Sr2Ta2O7 (Cmcm): calculated and measured properties

Band gap: calculated: r2SCAN+SOC 3.44 eV; mBEEF 3.36 eV; r2SCAN 3.48 eV; r2SCANh 4.32 eV; PBEsol 2.87 eV; r2SCAN+rVV10 3.46 eV; GW (G0W0 from PBEsol) 4.66 eV; GW (G0W0 from r2SCAN) 5.07 eV; WC 2.85 eV; DD-RSH-CAM with spin-orbit coupling 5.71 eV; r2SCAN0 5.45 eV; HSE06 4.46 eV; evGW0 5.37 eV; rVV10 3.08 eV | expt.: 4.6 eV; 4.5 eV